When C6H3F3 (C2/c) (at a pressure of 1.5 GPa) is calculated with r2SCAN+D3(BJ), the distance from hydrogen to the furthest atom in its first coordination sphere is 1.079 angstrom and the relative volume variation is -10.02 %.
We ran r2SCAN on Rb2CdSi (Cmcm) and found that its orientationally averaged effective hole mass (harmonic average) is 1.150 m_0.
We ran PBEsol on MnP-type PdGe (Pnma) and found that its DOS within ~0.2 eV of EF is 0.242 states/eV per atom.
We ran PBEsol on Sc4RuCo (P4/mmm) (+1% biaxial strain in the (001) plane) and found that its mean atomic volume is 19 Å^3/atom.
We ran r2SCAN on Ca2SnO4 (Pbam) (+1.5% isotropic strain within the (010) plane) and found that its me* is 0.38 m_0.
Experiment gives HgTe (F-43m) a volume of 33.50 Å³/atom (diffraction). When HgTe (P3221) is calculated with PET-OMAD-S+D3(BJ) (machine-learned potential), the mean atomic volume is 28 Å^3/atom.
We ran r2SCAN on Ga2ZrO5 (Cmcm) and found that its formation enthalpy is -2.6 eV/atom.
We ran HSE06 on Mg3ZnAl2P2N8 (P1) and found that its computed electronic band gap is 4.6 eV.
We ran rVV10 on SmS2 (P4/nmm) and found that its total magnetic moment per atom is 1.7 μB/atom.
When ZrPtS4 (P2/m) (uniaxial [001] strain of +1%, laterally clamped) is calculated with optB88-vdW, the me* is 0.44 m_0.
We ran WC on Hf3Co2Ni2Si5 (Pmm2) (at a pressure of 12 GPa) and found that its DOS within ~0.4 eV of EF is 0.581 states/eV per atom.
We ran AM05 on GaCdBi2 (Fm-3m) and found that its computed electronic band gap is 0.0 eV.